C12H16O4 (P-1): calculated and measured properties

Volume
- calculated, r²SCAN+rVV10: 8.38 Å³/atom
- lab: 8.88 Å³/atom (diffraction)
- lab: 9.15 Å³/atom (301 K, diffraction)